DFT results

Formula; Symmetry; System; Method; Remark; Result; observed
TaWS2Se2; P3m1, no. 156; +2% biaxial strain parallel to (0001); r²SCAN+D3(BJ); -; "electronic DOS in a window of about ±0.2 eV centered on the Fermi energy 0.432 states/eV per atom; strain-induced change in total energy 12.43 meV atom⁻¹; ⟨σ_∥⟩ (tension positive) 4.844 GPa"; -
intermetallic PdIn2; Fm-3m, no. 225; -; HISS; -; cell volume per atom 22 Å³ per atom; -
bismuth indate (BiInO3); Pna21, no. 33; -; DFT (r2SCAN); without LO-TO splitting; ω_max(Γ) 595 cm^-1; -
NaLiCa2AsP; Pmm2, no. 25; (1+1) SL; r²SCAN+D3(BJ); doubtful; conduction-band effective mass 0.59 mₑ; -
Au2SnSb; R-3m; +0.75% biaxial strain in the (11-20) plane; DFT (r2SCAN); without LO-TO splitting; ω_max(Γ) 116 cm^-1; -
SrSn2Te3; P-3m1; -; rev-vdW-DF2; -; "orientationally averaged effective hole mass (harmonic average) 0.133 mₑ; Voigt–Reuss–Hill shear modulus 24.81 GPa; aggregate Young's modulus Y (VRH) 61.58 GPa; elastic stiffness coefficient c11 70.15 GPa; elastic stiffness coefficient c12 17.62 GPa"; -
Ba2La2O2S3; C2/m, no. 12; -; DFT (r2SCAN); without LO-TO splitting; ω_max(Γ) 526 cm^-1; -
KAgC2 (potassium silver carbide); P4/mmm, no. 123; -2.25% biaxial strain parallel to (110); PET-OMat-S (machine-learned potential); without LO-TO splitting; ω_max(Γ) 2028 cm^-1; unstrained KAgC2 (P4/mmm): highest zone-centre phonon 1963 cm⁻¹ (Raman)
MnCuP4 (manganese copper phosphide); P2/m, no. 10; -; r²SCAN+rVV10; -; calculated VBM–CBM gap 0.0 eV; -
intermetallic PdNiSn4; P4/mmm, no. 123; -; PET-OMat-S (machine-learned potential); without LO-TO splitting; ω_max(Γ) 153 cm^-1; -
rock salt magnesium telluride; -; +4.5% biaxial strain parallel to (111); DFT (r2SCAN); without LO-TO splitting; ω_max(Γ) 108 cm^-1; unstrained MgTe (phase not stated): zone-centre TO phonon 235 cm⁻¹ (300 K, Raman spectroscopy)
rubidium hydrosulfide (RbHS); P21/m, no. 11; +0.75% biaxial strain parallel to (010); DFT (r2SCAN); without LO-TO splitting; ω_max(Γ) 2657 cm^-1; -